At the r2SCAN level, rhombohedral Al4Zr2C5 (No. 166) (+1.5% (0001) biaxial strain) shows a lattice parameter a of 3.391 Å, a lattice parameter c of 40.76 Å, a crystal density of 4.301 g/cc, a nearest-neighbor distance averaged over all atoms of 2.103 Å, a smallest first-neighbour distance of aluminum of 1.933 Å and a d_max from Al to its first coordination shell of 2.152 Å.
According to PET-MAD-S 1.6 (machine-learned potential), Li2NbBiO6 (R-3) (-3% biaxial strain in the (11-20) plane, other dimensions held) (remark: without LO-TO splitting) has a highest Γ-point phonon frequency of 846 1/cm.
According to MEAM (force field), tetragonal MnCo7 (No. 123) has a mean atomic volume of 11.1 Å^3/atom.
At the GFN1-xTB (tight binding) level, orthorhombic RuCo2NiSi8 (No. 47) (+1.5% (001) biaxial strain) shows a mean atomic volume of 14.8 Å^3/atom.
According to HSE06@PBE, CdZnW2O8 (P2) (+1.5% shear strain between [001] and [010]) has a calculated direct band gap of 4.768 eV.
According to r2SCAN, tetragonal In2PSb (No. 115) has a bulk modulus K of 54 GPa.
At the PBEsol level, tetragonal BaPd2PSb (No. 99) shows a lowest q = 0 optical phonon frequency ν_opt (minus sign if imaginary) of 78.83 1/cm.
At the HSEsol level, rhombohedral Na3GdBr6 (No. 146) shows a largest local magnetic moment (spin contribution) of 6.870 μ_B.
At the GFN1-xTB (tight binding) level, wurtzite GaN (No. 186) shows a shear modulus (VRH average) of 52.88 GPa, an E_Hill of 134.2 GPa, an elastic tensor component C11 of 175.0 GPa, an elastic tensor component C12 of 63.93 GPa, an elastic tensor component C13 of 48.77 GPa and an elastic tensor component C33 of 200.3 GPa. When it is measured, the shear modulus is 123 GPa (isotropic average of measured elastic constants), the Young's modulus is 287 GPa (wurtzite), the C11 is 390 GPa (wurtzite), the C12 is 145 GPa (298 K), the C13 is 106 GPa (wurtzite) and the C33 is 381 GPa (wurtzite, single crystal, GaN substrate).
According to PBEsol, orthorhombic SnGe2SiO8 (No. 47) (+1.5% (001) biaxial strain) has a calculated bandgap of 0.94 eV.
According to rev-vdW-DF2, VPt2Se6 (P-3m1) has a net magnetization of 0.14 Bohr magnetons per atom.
According to optB88-vdW, trigonal HfSnS4 (No. 164) (using the HfSnSe4 cell parameters) has an elastic tensor component C33 of 4.49 GPa and an elastic tensor component C44 of 5.00 GPa.
At the PBEsol level, CuPt-ordered InGaP2 (No. 160) (under biaxial strain of +3% in the (0001) plane, other dimensions fixed) shows an effective mass of electrons of 0.06 m0. Experimentally, InGaP2 (partially ordered, R3m) has an electron mass of 0.08 m_e (film, from linear shift of interface free-electron to acceptor line in GaAs/InGaP2 heterostructure, magneto-photoluminescence).
At the PBEsol level, trigonal In5BN4P2 (No. 156) (-1% (0001) biaxial strain) shows an ε⊥ (normal to the (0001) plane) of 0.524 %.
At the PET-OMAD-S (machine-learned potential) level, SnCdSe2 (P4/mmm) (+2.4% uniaxial strain along [001]) shows a strain energy of 4.207 meV/atom and a stress along the uniaxial loading direction (positive for tension) of 2.247 GPa.
According to r2SCAN, trigonal Li3LaPAs (No. 156) has a mean atomic volume of 18.6 Å^3/atom.
According to PBEsol, C15 CaAl2 (Fd-3m) (at 0.5 GPa) has a lattice parameter a of 7.922 Å, a crystal density of 2.513 g/cc, a nearest-neighbor distance averaged over all atoms of 2.962 Å, a smallest first-neighbour distance of calcium of 3.284 Å, a d_max from Ca to its first coordination shell of 3.430 Å and a relative volume change of -0.817 %. As measured, CaAl2 (Fd-3m) at ambient pressure has a density of 2.405 g/cm³ (X-ray density). As measured, CaAl2 (MgCu2 type, Fd-3m) at ambient pressure has a = 8.035 Å.
According to Tersoff (force field), 4H-SiC (-0.8% (0001) biaxial strain) has a strain energy of 2.522 meV/atom and an average in-plane normal stress (+ tensile, − compressive) of -4.919 GPa.
At the PBE level, triclinic Sr5Sb3O12 (No. 2) (uniaxially strained by +1.6% along [010]) shows a d_max from Sr to its first coordination shell of 3.096 Å and an average lateral strain of -0.467 %.
At the r2SCAN level, monoclinic CoPdNi2Si8 (No. 8) (-0.8% (001) biaxial strain) shows a d_max from Pd to its first coordination shell of 2.476 Å and an ε⊥ (normal to the (001) plane) of 0.942 %.
At the PBEsol level, hexagonal Fe2SeTe (No. 187) (uniaxial ε_[1-100] = +3%, ε⊥ = 0) shows a net magnetization of 0.91 Bohr magnetons per atom.
At the PET-MAD-S 1.6 (machine-learned potential) level, Au2In2SeS3 (C2) shows a mean atomic volume of 25.1 Å^3/atom.
At the PBEsol level, monoclinic LaYNb2O8 (No. 5) (+4.5% (010) biaxial strain) shows a mean atomic volume of 13.5 Å^3/atom.
At the MACE-MPA-0 (machine-learned potential) level, orthorhombic Ba2SbNbO6 (No. 38) (remark: doubtful: it relaxed to a cell whose proportions differ from the given one's by over 8%) shows a ΔEf of -2.55 eV atom⁻¹.
According to PET-OMat-S (machine-learned potential), orthorhombic LaScAl2O6 (No. 44) (uniaxially strained by +1% along [001]) has a mean atomic volume of 10.6 Å^3/atom.
According to r2SCAN, TiNiCd (P-62m) has a ΔEf of -0.07 eV atom⁻¹.
At the rev-vdW-DF2 level, TaSnS2Te2 (P-6m2) shows a N(E) within ~0.2 eV of EF of 0.567 states/eV per atom.
At the AM05 level, D022 Pd3Ta (No. 139) shows a N(E) within ~0.2 eV of EF of 0.351 states/eV per atom and a mean Fermi speed of 5.366 10⁵ m/s.
According to MACE-MPA-0 (machine-learned potential), WPtSi (Pnma) (remark: doubtful: it relaxed to a cell whose proportions differ from the given one's by over 8%) has a ΔEf of -0.29 eV atom⁻¹.
According to PBE, cubic CoTi2 (No. 225) has a ΔEf of -0.03 eV atom⁻¹.
At the PBE level, tetragonal Zr2OsCu (No. 123) (uniaxially strained by +0.8% along [110]) shows a lattice parameter a of 3.270 Å, a lattice parameter c of 6.618 Å, a crystal density of 10.24 g/cc, a nearest-neighbor distance averaged over all atoms of 2.831 Å, a smallest first-neighbour distance of copper of 2.838 Å and a d_max from Cu to its first coordination shell of 2.857 Å.
At the PET-OMat-S (machine-learned potential) level, GeSi3 (P3m1) (+2% biaxial strain in the (10-10) plane) shows a mean atomic volume of 21.8 Å^3/atom.